Simulation summary

Compound, Symmetry, System, Method, Result, measured
beta-K2SO4-type cesium tetrachlorozincate, -, -, hybrid DFT (HSE06), computed min. direct gap 6.17 eV, -
YBr₃(ClO₂)₂, #2, -, r2SCAN+rVV10, E_f -0.84 eV atom⁻¹, -
NaMg₂As₂H, #156, -, DFT-PBE, E_f -0.44 eV atom⁻¹, -
Hf3Sb, I-4, -, DFT (r2SCAN), mean atomic volume 22.2 Å³ per atom, -
LaRu₂P₂, #139, -, DFT-PBEsol, electron-phonon resistivity at 300 K 36.1 μΩ·cm, "resistivity 110 μΩ cm (in the basal plane, 300 K, as recorded in the Material Properties Open Database)"
palladium dioxide, #58, -, DFT (r2SCAN), E_f -0.45 eV atom⁻¹, -
Cs₃RhClF₅, #8, temperature: 300, "PET-MAD, anharmonic (SCPH), on a structure that the potential relaxed and DFT didn't", "static ω_min in the supercell (SCPH, ML potential, T = 300 K) 17 1/cm; static ω of the softest cell-doubling phonon (T = 300 K, SCPH, ML potential) 17 1/cm; static-limit frequency of the softest q = 0 optical phonon (if polar) at room temperature from SCPH with a machine-learned force field 48 1/cm; anharmonicity score σ^A with quantum zero-point fluctuations at room temperature from SCPH using an MLIP 0.26; F_vib(300 K, SCPH, MLIP) -27.5 meV atom⁻¹; onset temperature of phonon stability (SCPH, ML potential) 0.0 K", -
BaTl3, P63/mmc, -, r2SCAN+rVV10, computed band gap Eg 0.00 eV, -
Lu₂OsAu, #225, -, DFT (r2SCAN), "r2SCAN square-wire resistivity ρ (w = 8 nm, T = 300 K) 14.7 μΩ·cm", -
silver thiophosphate, #121, -, HSE06+D3, computed band gap Eg 2.27 eV, "Ag3PS4 (Pmn21): band gap 2.43 eV (powder, diffuse reflectance)"
Li₂Be₂Se₃, #166, -, HSE06+D3, E_f -0.96 eV atom⁻¹, -
LuWSe₂Br₃, #143, -, "r2SCAN+rVV10 with independent particles and HSE06's gap, where absorption reaches 1 per μm", optical absorption edge taken at α = 1 μm⁻¹ 1.87 eV, -
cesium ozonide, #12, -, DFT (r2SCAN), E_f -0.58 eV atom⁻¹, -
CrSeCl, #59, -, "r2SCAN, averaged at 300 K", avg. mh* 0.56 m_e, -
Ca₄Ga₃Al₃O₁₂Te, #218, -, DFT (r2SCAN), mean atomic volume 17.3 Å³ per atom, -
ordered Ga₀.₁₂₅Al₀.₈₇₅, #123, -, DFT (r2SCAN), crystallographic density Dx 3.36 g/cm^3; cohesive energy (E_coh) 3.48 eV atom⁻¹; electronic DOS g(EF) 0.342 per eV per atom, -
ordered Ba₀.₂₅Sr₀.₅Ca₀.₂₅, #225, -, linear response in PBEsol, λ 0.15, -
ScCuSiH, #187, -, DFT-PBEsol, electron-phonon resistivity at 300 K 16.8 μΩ·cm, -
CdCrO4, Cmcm, -, r2SCAN+rVV10, E_f -1.73 eV atom⁻¹, -
Rb₂TlSbBr₆, #225, -, hybrid DFT (HSE06), computed band gap Eg 1.67 eV, -
Au₄Tl₃, #166, -, "PBEsol, at 300 K with vibrations", atomic volume at room temperature with phonon contributions (PBEsol) 22.25 Å³ per atom, -
LiBiTi₂O₆, #146, -, "HSE06, of the electrons alone, at long wavelengths", optical birefringence 0.191; RI 2.320, -
Mo₂In₉S₄, #164, -, r2SCAN+rVV10, current spin polarisation (positive for majority spin) 0.0 %; root mean square Fermi velocity 10.82 10⁵ m/s; lowest Drude plasma frequency in any crystal direction 1.00 eV; ρλ figure of merit 16.1 10⁻¹⁶ Ω m²; best-axis resistivity scaling figure of merit ρ0 × λ 11.0 10⁻¹⁶ Ω m²; product of bulk resistivity and mean free path along the least favourable axis 240.0 10⁻¹⁶ Ω m², -
α-zirconium nitride iodide, -, -, hybrid DFT (HSE06), Eg^HSE06 2.19 eV, -